Calculated properties

PET-OMAD-S (machine-learned potential) predicts that γ-Ge3N4 has a volume of 10 Å³ per atom.

r²SCAN+SOC gives Nb6PbS16 [Amm2] (at 1 GPa) a density of states within about 0.4 eV of the Fermi level of 0.289 states/eV per atom.

DFT (PBEsol) predicts that Ni4Ta3 [I4/mmm] has a volume of 14 Å³ per atom.

r2SCAN meta-GGA gives Al8Mo [I4/mmm] a volume of 16 Å³ per atom.

r2SCAN meta-GGA gives MoHfO5 [Amm2] (at 2 GPa) a volume of 14 Å³ per atom.

GAM gives antiperovskite SnSr3O a bulk modulus of 37 GPa.

r2SCAN meta-GGA gives TaGa2SbO8 [Cmmm] an electron effective mass of 0.62 electron masses.

MACE-MPA-0 (machine-learned potential) gives In3NiCo2 [I4/mmm] (I4/mmm order with 67% unlike pairs) a shear modulus (Hill average) of 50.46 GPa, a Young's modulus (Hill average) of 133.3 GPa, a highest zone-centre vibration of the computed cell of 198.9 cm⁻¹, an energy relative to the P4/mmm order of 5.208 meV/atom, a Poisson's ratio (Hill average) of 0.321 and a longitudinal speed of sound in a polycrystal of 4.516 km/s.

PET-OMat-S (machine-learned potential) predicts that Al8Ga4PtNiLa2 [I4/mmm] has a formation energy of -0.6 eV per atom.

r2SCAN meta-GGA gives AlIn3NP3 [P3m1] a shear modulus (Hill average) of 37.93 GPa, a Young's modulus (Hill average) of 98.64 GPa, an elastic constant C11 of 133.5 GPa, an elastic constant C12 of 58.53 GPa, an elastic constant C13 of 48.30 GPa and an elastic constant C33 of 165.2 GPa.

MACE-MPA-0 (machine-learned potential) gives ZrCrAl6 [P4/mmm] a shear modulus (Hill average) of 82.28 GPa, a Young's modulus (Hill average) of 200.5 GPa, an elastic constant C11 of 186.1 GPa, an elastic constant C12 of 96.54 GPa, an elastic constant C13 of 67.68 GPa and an elastic constant C33 of 232.6 GPa.

MACE-MPA-0 (machine-learned potential) predicts that SiO2 [P212121] (+0.5% biaxial strain in the (001) plane) has a volume of 16 Å³ per atom. When unstrained SiO2 (P212121) is measured, the volume is 15.57 Å³/atom (diffraction).